{"formula": "HZO", "sg": "Pmmn, No. 59", "case": "-3% biaxial strain in the (001) plane", "xc": "DFT (PBEsol)", "a-axis lattice constant [Å]": 3.462, "lattice constant b [Å]": 3.462, "c-axis length [Å]": 10.47, "density ρ [g/cc]": 8.834, "⟨d_NN⟩ [Å]": 2.037, "shortest center-to-vertex distance in the Hf coordination polyhedron [Å]": 2.031}
{"formula": "Al2PAs", "sg": "R3m, No. 160", "case": "at 2 GPa", "xc": "DFT (PBE)", "a-axis lattice constant [Å]": 3.938, "c-axis length [Å]": 19.30, "density ρ [g/cc]": 3.072, "⟨d_NN⟩ [Å]": 2.390, "shortest center-to-vertex distance in the P coordination polyhedron [Å]": 2.367, "maximum distance from P to its first-shell neighbors [Å]": 2.393}
{"formula": "BaSrTi2O6", "sg": "P4/mmm", "case": "-1.6% uniaxial strain along [110]", "xc": "DFT (PBEsol)", "a-axis lattice constant [Å]": 3.912, "c-axis length [Å]": 7.903, "density ρ [g/cc]": 5.721, "⟨d_NN⟩ [Å]": 2.112, "shortest center-to-vertex distance in the O coordination polyhedron [Å]": 1.936, "maximum distance from O to its first-shell neighbors [Å]": 2.015}
{"formula": "RuNi", "sg": "R-3m", "xc": "r2SCAN meta-GGA", "a-axis lattice constant [Å]": 2.601, "c-axis length [Å]": 12.50, "density ρ [g/cc]": 10.87, "⟨d_NN⟩ [Å]": 2.568, "shortest center-to-vertex distance in the Ru coordination polyhedron [Å]": 2.568, "maximum distance from Ru to its first-shell neighbors [Å]": 2.601}
{"formula": "Sn2S3Se", "sg": "P3m1, No. 156", "xc": "PBE+D3(BJ)", "a-axis lattice constant [Å]": 3.708, "c-axis length [Å]": 11.78, "density ρ [g/cc]": 4.883, "⟨d_NN⟩ [Å]": 2.612, "shortest center-to-vertex distance in the Se coordination polyhedron [Å]": 2.689, "maximum distance from Se to its first-shell neighbors [Å]": 2.689}
{"formula": "WMoO6", "sg": "P4/mmm", "xc": "r2SCAN meta-GGA", "a-axis lattice constant [Å]": 3.793, "c-axis length [Å]": 7.587, "density ρ [g/cc]": 5.717, "⟨d_NN⟩ [Å]": 1.896}
{"formula": "InGaAl2Se6", "sg": "R3", "case": "-1.2% biaxial strain in the (0001) plane", "xc": "DFT (PBE)", "a-axis lattice constant [Å]": 6.554, "c-axis length [Å]": 18.03, "density ρ [g/cc]": 5.290, "⟨d_NN⟩ [Å]": 2.564, "shortest center-to-vertex distance in the Se coordination polyhedron [Å]": 2.537, "maximum distance from Se to its first-shell neighbors [Å]": 2.834}
{"formula": "WZrC2", "sg": "R-3m, No. 166", "xc": "DFT-LDA", "a-axis lattice constant [Å]": 3.150, "c-axis length [Å]": 15.48, "density ρ [g/cc]": 11.20, "⟨d_NN⟩ [Å]": 2.204}
{"formula": "HfSSe", "sg": "P3m1, No. 156", "case": "-1.5% uniaxial strain along [1-100]", "xc": "PBE+D3(BJ)", "a-axis lattice constant [Å]": 3.618, "c-axis length [Å]": 5.938, "density ρ [g/cc]": 7.080, "⟨d_NN⟩ [Å]": 2.567, "shortest center-to-vertex distance in the S coordination polyhedron [Å]": 2.524, "maximum distance from S to its first-shell neighbors [Å]": 2.533}
{"formula": "rubidium hexafluoromanganate(IV)", "sg": "Fm-3m, No. 225", "case": "-1.6% biaxial strain in the (111) plane", "xc": "DFT (PBEsol)", "a-axis lattice constant [Å]": 8.412, "density ρ [g/cc]": 3.794, "⟨d_NN⟩ [Å]": 2.074, "shortest center-to-vertex distance in the Mn coordination polyhedron [Å]": 1.820, "maximum distance from Mn to its first-shell neighbors [Å]": 1.820, "lattice strain perpendicular to the (111) planes [%]": 1.354, "experimental value": "unstrained Rb2MnF6 (Fm-3m): a = 8.476 Å (powder, Debye-Scherrer X-ray diffraction); unstrained Rb2MnF6 (cubic, K2PtCl6 type, Fm-3m): density = 3.7 g/cm³ (flotation)"}
{"formula": "Ga2YLaO6", "sg": "P4/mmm, No. 123", "case": "at 6 GPa", "xc": "DFT (PBE)", "a-axis lattice constant [Å]": 5.429, "c-axis length [Å]": 3.830, "density ρ [g/cc]": 6.813, "⟨d_NN⟩ [Å]": 2.074, "shortest center-to-vertex distance in the Ga coordination polyhedron [Å]": 1.915, "maximum distance from Ga to its first-shell neighbors [Å]": 1.920}
{"formula": "Sn2CuAuNi4", "sg": "Amm2, No. 38", "case": "-0.5% uniaxial strain along [100]", "xc": "DFT (PBEsol)", "a-axis lattice constant [Å]": 4.284, "lattice constant b [Å]": 5.659, "c-axis length [Å]": 8.973, "density ρ [g/cc]": 11.19, "⟨d_NN⟩ [Å]": 2.564, "shortest center-to-vertex distance in the Cu coordination polyhedron [Å]": 2.548}
{"formula": "SnCs2Cl3I3", "sg": "R3m, No. 160", "xc": "DFT (PBEsol)", "a-axis lattice constant [Å]": 7.977, "c-axis length [Å]": 18.80, "density ρ [g/cc]": 4.191, "⟨d_NN⟩ [Å]": 2.889}
{"formula": "ZnNiLa2Sb4", "sg": "P-4m2, No. 115", "xc": "DFT (PBEsol)", "a-axis lattice constant [Å]": 4.319, "c-axis length [Å]": 10.32, "density ρ [g/cc]": 7.664, "⟨d_NN⟩ [Å]": 2.899, "shortest center-to-vertex distance in the Ni coordination polyhedron [Å]": 2.659, "maximum distance from Ni to its first-shell neighbors [Å]": 2.659}
{"formula": "HfWN2", "sg": "P-6", "case": "-0.75% biaxial strain in the (0001) plane", "xc": "DFT (PBE)", "a-axis lattice constant [Å]": 5.214, "c-axis length [Å]": 5.878, "density ρ [g/cc]": 14.05, "⟨d_NN⟩ [Å]": 2.093, "shortest center-to-vertex distance in the N coordination polyhedron [Å]": 2.008, "maximum distance from N to its first-shell neighbors [Å]": 2.217}
{"formula": "In3AsSb2", "sg": "I-4m2, No. 119", "xc": "DFT (PBEsol)", "a-axis lattice constant [Å]": 4.519, "c-axis length [Å]": 19.07, "density ρ [g/cc]": 5.652, "⟨d_NN⟩ [Å]": 2.743}